SnMn₃ (P6₃/mmc) / revPBE / lattice constant a: 5.598 angstrom / lattice parameter c: 4.484 angstrom; vs expt.: a = 5.66, c = 4.52 Å (Ni3Sn (D0_19) type, single-phase alloy near 21.4 at.% Sn, X-ray diffraction)
Ta3N5 (Cmcm) / r2SCAN / lattice constant a: 3.873 angstrom / unit-cell parameter b: 10.261 angstrom / lattice parameter c: 10.296 angstrom; vs expt.: a = 3.886, b = 10.212, c = 10.262 Å (diffraction, on the paper's own axes)
orthorhombic LuFeO3 (Pnma) / vdW-DF-cx / lattice constant a: 5.575 angstrom / unit-cell parameter b: 7.502 angstrom / lattice parameter c: 5.153 angstrom; vs expt.: a = 5.547, b = 7.565, c = 5.213 Å (diffraction, on the paper's own axes)
delta-Y₂S₃ / B3LYP / lattice constant a: 10.278 angstrom / unit-cell parameter b: 4.084 angstrom / lattice parameter c: 17.885 angstrom / lattice parameter β: 98.60 deg
fluorite CeO₂ / PBEsol / lattice constant a: 5.398 angstrom; vs expt.: a = 5.409 Å (powder, minor phase in V-Ti-Cr-Fe alloy, XRD Rietveld refinement)
PbFCl-type LaOCl / MS2 / lattice constant a: 4.099 angstrom / lattice parameter c: 6.902 angstrom; vs expt.: a = 4.119, c = 6.883 Å (PbFCl type)
K2Hg(CN)4 (Fd-3m) / r2SCANh / lattice constant a: 12.817 angstrom; vs expt.: a = 12.8 Å (spinel)
In₂Ba₂Se₅ (Pbca) / HSE06+D3 / lattice constant a: 12.082 angstrom / unit-cell parameter b: 13.491 angstrom / lattice parameter c: 12.966 angstrom; vs expt.: a = 12.225, b = 13.657, c = 13.182 Å (diffraction, on the paper's own axes)
B2 YAu (Pm-3m) / BLYP / lattice constant a: 3.661 angstrom; vs expt.: a = 3.559 Å (CsCl type, 298 K)
CsCl-type CuSc / optB88-vdW / lattice constant a: 3.241 angstrom; vs expt.: a = 3.257 Å (experimental lattice constant quoted from earlier work)
6H-perovskite ZnBa₃Sb₂O₉ / revPBE+D3 / lattice constant a: 5.881 angstrom / lattice parameter c: 14.583 angstrom; vs expt.: a = 5.854, c = 14.45 Å (diffraction)
alpha-AlH₃ / RPBE / lattice constant a: 4.677 angstrom / lattice parameter c: 11.922 angstrom; vs expt.: a = 4.449, c = 11.804 Å (powder)
rhombohedral BiI₃ / PBE / lattice constant a: 7.836 angstrom / lattice parameter c: 23.428 angstrom; vs expt.: a = 7.525, c = 20.72 Å (rhombohedral layered, hexagonal setting, X-ray diffraction)
PdTe2 (P-3m1) / PBE0 / lattice constant a: 4.050 angstrom / lattice parameter c: 5.212 angstrom; vs expt.: a = 4.035, c = 5.129 Å (Cd(OH)2 (C6) type, single crystal, X-ray diffraction)
Cu₂Cs₃I₅ (Pnma) / HSEsol / lattice constant a: 10.091 angstrom / unit-cell parameter b: 11.551 angstrom / lattice parameter c: 14.290 angstrom; vs expt.: a = 10.174, b = 11.653, c = 14.362 Å (diffraction, on the paper's own axes)
filled skutterudite Ru₄CeP₁₂ / r2SCAN / lattice constant a: 8.060 angstrom; vs expt.: a = 8.038 Å (X-ray diffraction)